## Li3TaO4 [C2/m], (001) in-plane biaxial strain of +2%
HSE06 results
calculated VBM–CBM gap: 4.00 eV
measured: unstrained Li3TaO4 (alloy, Fm-3m): band gap = 4.65 eV